{"compound": "hexagonal lead(II) telluride (PbTe)", "space_group": "#194", "system": "-1.6% uniaxial strain along [11-20]", "method": "GFN1-xTB (tight binding)", "remark": "without LO-TO splitting", "highest-frequency Γ mode without LO–TO splitting [cm-1]": 163, "experimental value": "unstrained PbTe (rocksalt, Fm-3m): highest zone-centre phonon = 25.81 cm⁻¹ (single crystal, 100 K, inelastic neutron scattering)"}
{"compound": "Li2CuBi", "space_group": "Cmcm", "method": "PET-MAD-S 1.6 (machine-learned potential)", "ΔEf [eV atom⁻¹]": -0.30}
{"compound": "rhombohedral Cd1 La2 O6 Si1", "space_group": "#148", "method": "SevenNet-l3i5 (machine-learned potential)", "ΔEf [eV atom⁻¹]": -2.72}
{"compound": "orthorhombic Be4 Cd1 S2 Se3", "space_group": "#44", "system": "-3% uniaxial strain along [010]", "method": "SCAN+rVV10", "strain energy Es [meV atom⁻¹]": 6.728, "applied uniaxial stress (σ > 0 for tension) [GPa]": -4.126}
{"compound": "cubic Cu2 Y1 Zr1", "space_group": "#225", "method": "SevenNet-l3i5 (machine-learned potential)", "longitudinal wave velocity of the polycrystalline aggregate [km/s]": 4.262, "speed of sound (shear waves, polycrystal) [km/s]": 1.958, "ΘD (elastic) [K]": 245.8}
{"compound": "monoclinic ordered Sn0.5Ge0.5S2", "space_group": "#4", "method": "HSE", "mean Sn–neighbor distance (4 nearest neighbors) [Å]": 2.423, "mean Ge–neighbor distance (4 nearest neighbors) [Å]": 2.218}
{"compound": "rhombohedral ordered NiSe0.25Te0.75", "space_group": "#160", "method": "LDA", "electronic density of states near the Fermi level (within about 0.2 eV) [states/eV per atom]": 0.911}
{"compound": "CuAu-ordered copper indium selenide", "system": "-1.5% biaxial strain in the (001) plane", "method": "r²SCAN", "cell parameter a [Å]": 4.064, "unit-cell parameter c [Å]": 5.891, "density [g/cm3]": 5.739, "mean nearest-neighbour distance [Å]": 2.465, "min. Se–1NN distance [Å]": 2.416, "d_max from Se to its first coordination shell [Å]": 2.611, "experimental value": "unstrained CuInSe2 (chalcopyrite, I-42d): density = 5.77 g/cm³"}
{"compound": "orthorhombic La1 Pt2 Sc1", "space_group": "#38", "method": "r2SCAN+SOC", "mean atomic volume [Å3/atom]": 21.9}
{"compound": "orthorhombic Pt2 Ta1", "space_group": "#71", "system": "at 12 GPa", "method": "r2SCAN+SOC", "mean atomic volume [Å3/atom]": 15.2, "experimental value": "Pt2 Ta1 (Cmcm) at ambient pressure: volume = 15.90 Å³/atom (diffraction)"}
{"compound": "hexagonal S1 Zr2", "space_group": "#194", "method": "r2SCAN+SOC", "mean atomic volume [Å3/atom]": 20.4}
{"compound": "KBiTe2", "space_group": "R3m", "method": "LDA", "mean atomic volume [Å3/atom]": 35.1}
{"compound": "2H-tungsten(IV) selenide", "space_group": "#194", "method": "r2SCAN+D3(BJ)", "remark": "doubtful: two programs disagree under rVV10", "lattice contribution to the c-axis thermal conductivity at 300 K [W/mK]": 3.095, "experimental value": "thermal conductivity = 2 W/(m K) (along c, bulk)"}
{"compound": "Ca2RhLiN", "space_group": "P4/mmm", "method": "PET-OMat-S (machine-learned potential)", "elastic stiffness constant C44 [GPa]": 27.18, "ν (Hill average)": 0.253, "longitudinal wave velocity of the polycrystalline aggregate [km/s]": 5.634, "speed of sound (shear waves, polycrystal) [km/s]": 3.239, "ΘD (elastic) [K]": 397.1}
{"compound": "Se4O9", "space_group": "R-3", "method": "r2SCAN+D3(BJ)", "cell parameter a [Å]": 8.984, "unit-cell parameter c [Å]": 14.02, "density [g/cm3]": 4.677, "mean nearest-neighbour distance [Å]": 1.730, "min. Se–1NN distance [Å]": 1.655, "d_max from Se to its first coordination shell [Å]": 1.846}
{"compound": "monoclinic O12 Si2 Y5", "space_group": "#12", "method": "GGA-PBEsol", "mean atomic volume [Å3/atom]": 12.0}
{"compound": "tetragonal Ca1 In5 Li1", "space_group": "#123", "method": "GGA-PBEsol", "electronic density of states near the Fermi level (within about 0.2 eV) [states/eV per atom]": 0.473}
{"compound": "tetragonal Al1 Hf4 Ni1", "space_group": "#97", "method": "HSE", "ΔEf [eV atom⁻¹]": -0.23}
{"compound": "triclinic Al2 Ba1 Se6 Si1", "space_group": "#1", "method": "GGA-PBEsol", "mean atomic volume [Å3/atom]": 25.7}
{"compound": "orthorhombic Mo4 Nb1", "space_group": "#69", "method": "GGA-PBEsol", "remark": "doubtful: it relaxed to a cell whose proportions differ from the given one's by over 8%", "mean atomic volume [Å3/atom]": 15.7}
{"compound": "monoclinic Ca1 Na1 S2 Tl1", "space_group": "#12", "method": "GGA-PBEsol", "hole eff. mass (directional harmonic avg.) [m0]": 0.766, "GH [GPa]": 8.46, "E_Hill [GPa]": 23.65, "ν (Hill average)": 0.398, "longitudinal wave velocity of the polycrystalline aggregate [km/s]": 3.369}
{"compound": "BeZn3S2Se2", "space_group": "Amm2", "method": "r²SCAN", "mean high-frequency relative permittivity": 5.737, "directionally averaged long-wavelength refractive index": 2.395}
{"compound": "tetragonal ordered BeSn0.5Si0.5As2", "space_group": "#82", "system": "-0.8% biaxial strain in the (110) plane", "method": "HSE", "calculated minimum direct energy gap [eV]": 1.559, "strain energy Es [meV atom⁻¹]": 1.453, "mean in-plane stress σ∥ (positive = tensile) [GPa]": -1.438}
{"compound": "VNi2Si2", "space_group": "I4/mmm", "method": "HSE", "mean atomic volume [Å3/atom]": 12.2}